Calculated properties

Calculations on W3TaTi4C4 in Cm, No. 8 (biaxial ε∥ = +1%, (001) plane) with PET-MAD-S 1.6 (machine-learned potential) yield a volume of 12.9 Å³ per atom.
With DFT (PBE), we obtain for MgAgZn2 in Fm-3m a volume of 16.5 Å³ per atom.
Calculations on graphite (C) in P63/mmc, No. 194 (biaxial ε∥ = +1%, (0001) plane) with vdW-DF yield a volume of 9.5 Å³ per atom. Experimentally, unstrained C (P63/mmc) has a volume of 8.82 Å³/atom (diffraction).
Calculations on GaInSc2O6 in R3, No. 146 (R3 configuration, 46% heteroatomic pairs) with MACE-MPA-0 (machine-learned potential) yield a volume of 11.8 Å³ per atom.
Calculations on Fe2Co2Pd in I4mm with DFT-LDA yield a volume of 11.3 Å³ per atom.
Calculations on GaP in R-3m, No. 166 with DFT (r2SCAN) yield a volume of 20.3 Å³ per atom. Experiment gives GaP (F-43m) a volume of 20.24 Å³/atom (diffraction).
With DFT (r2SCAN), we obtain for HgCdSTe in P4/mmm, No. 123 a volume of 24.6 Å³ per atom.
With DFT (PBE), we obtain for AlGaIn2N4 in Pm, No. 6 (biaxial ε∥ = +3%, (010) plane) a volume of 14.0 Å³ per atom.